Computed values

NaAlTe2 (space group P3m1) / SevenNet-0 (machine-learned potential) / mean atomic volume: 35 Å³/atom
FeInO<sub>3</sub> (space group #194), (0001)-plane biaxial strain: -1% / PBEsol / mean atomic volume: 11 Å³/atom [experimental value: unstrained FeInO3 (P63/mmc): volume 11.67 Å³/atom (296 K, diffraction)]
MnFeCo4Ni2 (space group P3m1), -1% biaxial strain in the (0001) plane / PBEsol / mean atomic volume: 10 Å³/atom
Pt<sub>3</sub>Si<sub>4</sub>Ti (space group #6) / PET-MAD-S 1.6 (machine-learned potential) / mean atomic volume: 15 Å³/atom
InN (space group #216), -1.5% [110] uniaxial strain / PBEsol / mean atomic volume: 15 Å³/atom [experimental value: unstrained InN (P63mc): volume 15.39 Å³/atom (diffraction)]
CoTaSe2Te2 (space group P-6m2) / rVV10 / mean atomic volume: 24 Å³/atom
hexagonal LaCl3 (space group P63/m) / PBEsol / mean atomic volume: 26 Å³/atom
AsCaO<sub>6</sub>V (space group #8), (001)-plane biaxial strain: +1% / r2SCAN / mean atomic volume: 14 Å³/atom